Simulation summary

formula, symmetry, case, functional, result, measured
Ta2RhIrSn2, "P-4m2, tetragonal", -, HSE06, calculated energy band gap 1.52 eV, -
Rb2MnBr4, "I4/mmm, tetragonal", -, "r2SCAN+U+rVV10 fit to orders, mean field", mean-field T_N from exchange constants fitted to magnetic orderings 106 K, -
LiBS3, "Aea2, orthorhombic", -, TASK, "excess of the minimum direct energy gap over Eg (DFT, TASK functional) 0.00 eV", -
BaMgSi, "P63/mmc, hexagonal", -, r2SCAN, ΔEf -0.39 eV atom⁻¹, -
Co5Pd, "P-62m, hexagonal", "double counting: fixed, kelvin: 600", PBEsol+DMFT at 600 K with a fixed double counting, "minimum of the magnetic-ion character at the VBM and at the CBM (DMFT, 0 if gapless or if the gap is set by a wide band) 0.0 %; site-averaged persistent magnetic moment μ_Co in DMFT 0.9 μB", -
CsCuCl2, "I4/mcm, tetragonal", -, r2SCAN, ΔEf -1.45 eV atom⁻¹, -
KNaPbCl6, "P21, monoclinic", -, r2SCAN+rVV10, ΔEf -1.52 eV atom⁻¹, -
LuCoGa4Al, "P4/mmm, tetragonal", -, r2SCAN, magnetization M 0.00 μ_B/atom, -
Y2Co3Si5, "C2/c, monoclinic", -, r2SCAN, ΔEf -0.71 eV atom⁻¹, -
Ba(ClO3)2, Fdd2, -, r2SCAN, mean atomic volume 17.0 Å^3/atom, -
BaCaCu, "P21/m, monoclinic", -, r2SCAN, calculated energy band gap 0.00 eV, -
Cs2HgSn, "Cmcm, orthorhombic", -, PBE, magnetization M 0.00 μ_B/atom, -
ordered K0.5Li0.5MnP, "P4/nmm, tetragonal", transition: Néel, r2SCAN fit to orders, θCW (fit to energies of magnetic configurations) -2608 K, -
LuZrTaO6, Cm, -, HSE06, mean atomic volume 11.7 Å^3/atom, -
wurtzite GeSi, P63mc, -, r2SCAN, ΔEf 0.03 eV atom⁻¹, -
Rb2PbMgBr6, "C2/m, monoclinic", -, r2SCAN+rVV10, mass per unit volume 4.54 g/cm^3; energy relative to competing phases 23 meV per atom; E_coh per atom 3.16 eV atom⁻¹, -
PbAu2O2, C2/c, -, r2SCAN, mean atomic volume 18.0 Å^3/atom, -
ordered Ba0.5Sr0.5I2, "P21/m, monoclinic", -, HSEsol, calculated energy band gap 4.56 eV, -
Li2CO3, "P42mc, tetragonal", -, HSE06, calculated energy band gap 6.89 eV, "Li2CO3 (C2/c): optical gap = 7.5 eV (roughly, between 7.1 and 7.6 eV by the onset's assumed shape, at 295 K, by reflection electron energy loss spectroscopy)"
Cs2RuCl6, I4/mmm, -, r2SCAN+rVV10, magnetization M 0.00 μ_B/atom, -
beta-In2Se3, R-3m, -, r2SCAN+rVV10, mass per unit volume 6.09 g/cm^3; energy relative to competing phases 14 meV per atom; E_coh per atom 3.34 eV atom⁻¹, In2Se3 (hexagonal): density = 5.8 g/cm³ (298 K); In2Se3 (phase not stated): cohesive energy = 3.05 eV per atom (heats of formation)
rhombohedral LaGaO3, "R-3c, rhombohedral", -, an optimally tuned hybrid (PBE-based), tuned short-range Fock exchange fraction α 24.3 %; WF spread Ω for the orbital used to tune the hybrid 1.51 Å², -
Rb5S2Cl, P21/c, -, r2SCAN+rVV10, mass per unit volume 3.09 g/cm^3; energy relative to competing phases 32 meV per atom; E_coh per atom 2.91 eV atom⁻¹, -
LaCo2As2, "I4/mmm, tetragonal", spin-unpolarized, r2SCAN, calculated energy band gap 0.00 eV, -
TlAgPbTe2, R-3m, -, HSE06, calculated energy band gap 1.01 eV, -
TaW2As, "P4/nmm, tetragonal", -, r2SCAN+rVV10, mean atomic volume 16.4 Å^3/atom, -
NaHg4As3, "R-3m, rhombohedral", -, r2SCAN, ΔEf -0.03 eV atom⁻¹, -
CaLa2TiO6, P21/c, -, r2SCAN, ΔEf -3.58 eV atom⁻¹, -
Al(OH)F2, "C2, monoclinic", -, r2SCAN, mean atomic volume 9.0 Å^3/atom, -
Cs2NaP7, "Cm, monoclinic", -, HSEsol, ΔEf -0.42 eV atom⁻¹, -
ZnWO4, P2/c, -, G₀W₀@r2SCAN (with r2SCAN's spin-orbit coupling added), calculated G0W0+SOC direct band gap 4.49 eV; smallest vertical gap minus band gap by single-shot GW including spin-orbit effects 0.00 eV, -
CePtBi, "F-43m, cubic", -, r2SCAN, ΔEf -1.12 eV atom⁻¹, -